Calculated properties

In2Si2O7 (space group C2/m), +2.25% biaxial strain in the (100) plane by PBE -> volume per atom 12.7 Å³/atom [observed: unstrained In2Si2O7 (C2/m): volume 11.89 Å³/atom (300 K, diffraction)]
VPt2Se4Te2 (space group P-3m1), +2% biaxial strain in the (0001) plane by PBE+D3(BJ) -> volume per atom 21.9 Å³/atom
NiFe2 (space group Fm-3m) by MACE-MPA-0 (machine-learned potential) -> volume per atom 14.1 Å³/atom
half-Heusler TiCoSb by PBEsol -> volume per atom 16.4 Å³/atom
ordered GaTe<sub>0.5</sub>S<sub>0.5</sub> (space group R-3m) by MACE-MPA-0 (machine-learned potential) -> volume per atom 22.5 Å³/atom
GaAl<sub>2</sub>Sb<sub>3</sub> (space group P3m1) by PBE+D3(BJ) -> volume per atom 29.3 Å³/atom
AgGaSSe (space group Pm) by PBEsol -> volume per atom 18.8 Å³/atom
ordered Ge<sub>0.75</sub>Si<sub>0.25</sub> (space group Cm), (001) plane strained biaxially by +1.5% by PBEsol -> volume per atom 22.6 Å³/atom
CrMoCN (space group P3m1), -1% biaxial strain in the (0001) plane by PBEsol -> volume per atom 10.8 Å³/atom
YSc2Ga2N5 (space group Imm2) by LDA -> volume per atom 11.0 Å³/atom
Ni3Pt (space group P-6m2) by PBE -> volume per atom 12.5 Å³/atom
MgInP<sub>2</sub>C<sub>2</sub> (space group Pmm2) by LDA -> volume per atom 16.6 Å³/atom